rhombohedral Co2Ni2Pd (R-3m, no. 166) by DFT (PBEsol) => crystallographic density Dx 9.927 g/cm^3, mean nearest-neighbour distance 2.450 angstrom, unit-cell edge length a 2.541 angstrom, c 30.67 angstrom, mean Pd-site bond distance (CN = 12) 2.584 angstrom
hexagonal InAlN2 (P-6m2, no. 187) by DFT (PBE) => CBM effective mass 0.13 m_e
orthorhombic In2GaSb3 (Imm2, no. 44) by PET-OMat-S (machine-learned potential) (remark: without LO-TO splitting) => highest-frequency Γ mode without LO–TO splitting 191 cm⁻¹
CsCl-type AgLa (Pm-3m), +2% biaxial strain in the (001) plane by DFT (PBEsol) => minimum optical phonon frequency ω_min at the Γ point (imaginary modes negative) 100.5 cm⁻¹
monoclinic W2Mo2S3Te5 (Pm, no. 6), uniaxial strain ε = +0.75% along [100] by r²SCAN+D3(BJ) => harmonic mean of the directional hole effective masses 1.685 m_e, strain energy 0.553 meV atom⁻¹, σ (uniaxial, tension positive) 1.103 GPa
monoclinic InAlO3 (Cm, no. 8) by GW (G0W0@PBE) => theoretical direct band gap 3.738 eV
P-gold(I) bromide, uniaxial strain ε = -3% along [100] by PBE0@PBE => theoretical Eg 3.11 eV
tetragonal Ba2ZrSnO6 (P4/mmm, no. 123) by r2SCAN meta-GGA => CBM effective mass 0.40 m_e
cubic Cs2VPbCl6 (Fm-3m, no. 225) by revPBE => maximum spin magnetic moment on a single atom 2.823 μ_B
orthorhombic Pb3CdS4 (Pmmm, no. 47), under biaxial strain of +2% in the (001) plane by SevenNet-0 (machine-learned potential) => strain energy 5.556 meV atom⁻¹, mean biaxial stress (tension positive) 1.714 GPa
rhombohedral K4HgAs2 (R-3m, no. 166) by r2SCAN meta-GGA (remark: without LO-TO splitting) => highest-frequency Γ mode without LO–TO splitting 229 cm⁻¹
MnP-type palladium monogermanide by LAK (remark: doubtful: it includes the strain energy of another functional's geometry) => formation energy -0.26 eV atom⁻¹
tetragonal Sn3Si (P-4m2, no. 115), under biaxial strain of -3% in the (100) plane by DFT (PBE) => c 6.181 angstrom, crystallographic density Dx 5.153 g/cm^3, mean nearest-neighbour distance 2.678 angstrom, minimum distance from Sn to its nearest neighbors 2.625 angstrom, d_max from Sn to its first coordination shell 2.811 angstrom, out-of-plane strain ε⊥ for the (100) orientation 2.262 %
Cs2Pb2Cl3Br3 (P-4m2) by optB88-vdW => harmonic mean of the directional hole effective masses 0.158 m_e
orthorhombic Ti2TaMoSi4 (Pmm2, no. 25) by DFT (PBEsol) (remark: doubtful: it includes the strain energy of another functional's geometry) => formation energy -0.45 eV atom⁻¹
TiSSe, sheet by HSE03 (remark: doubtful: this k-mesh is coarse for a metal) => workfunction 5.24 eV
orthorhombic InAuAl2P4 (Pmm2, no. 25), uniaxial strain ε = -1.6% along [010] by DFT (PBE) => N(E) within ~0.2 eV of EF 0.312 states/eV per atom
trigonal zinc fluoride (ZnF2) (P3121, no. 152) by r²SCAN0 => theoretical Eg 7.35 eV; vs experiment: ZnF2 (P42/mnm): band gap 7.0 eV
trigonal TiTa2NbCo8 (P3m1, no. 156) by SevenNet-l3i5 (machine-learned potential) (remark: without LO-TO splitting) => highest-frequency Γ mode without LO–TO splitting 325 cm⁻¹
cubic tin nitride (Sn3N4) (I-43d, no. 220) by MACE-MPA-0 (machine-learned potential) => polycrystalline transverse sound velocity 2.506 km/s, θD from elastic constants 336.1 K
NiAs-type platinum monobismuthide (P63/mmc, no. 194) by r2SCAN meta-GGA => N(E) within ~0.2 eV of EF 0.448 states/eV per atom, Fermi-surface average of vF 9.505 10⁵ m/s
trigonal Pb2GeS3 (P-3m1, no. 164), under biaxial strain of -1.2% in the (0001) plane by DFT (PBEsol) => strain energy 1.949 meV atom⁻¹, mean biaxial stress (tension positive) -1.098 GPa
tetragonal lithium nitride hydride (Li4NH) (I41/a, no. 88) by DFT (PBE) (remark: without LO-TO splitting) => highest-frequency Γ mode without LO–TO splitting 891 cm⁻¹; vs experiment: highest zone-centre phonon 775 cm⁻¹ (powder, Raman spectroscopy)
rhombohedral Ga2TeSe (R3m, no. 160) by MACE-MPA-0+D3(BJ) (machine-learned potential) => B0 32 GPa